DFT results

4H-SiC in P63mc, +2% biaxial strain in the (11-20) plane, other dimensions held | LDA | harmonic mean of the directional hole effective masses 0.679 m_0 | E_strain 14.37 meV per atom | avg. in-plane stress (+ = tension) 10.80 GPa; vs measured: unstrained SiC (4H, P63mc): hole mass = 1 m_e (density-of-states)
orthorhombic TaNbSe₅ in Amm2, orthorhombic | PBEsol | largest Se–ligand distance in the first coordination shell 2.639 angstrom
alpha-MnTe in P63/mmc, +0.8% biaxial strain in the (0001) plane | SevenNet-0 (machine-learned potential) (remark: doubtful: it relaxed to a cell whose proportions differ from the given one's by over 8%) | average volume per atom 23.1 Å3/atom; vs measured: unstrained MnTe (P63/mmc): volume = 26.62 Å³/atom (diffraction)
LiF in Fm-3m, -1% uniaxial strain along [001] | PBEsol+D3 | average volume per atom 7.8 Å3/atom; vs measured: unstrained LiF (Fm-3m): volume = 8.17 Å³/atom (diffraction)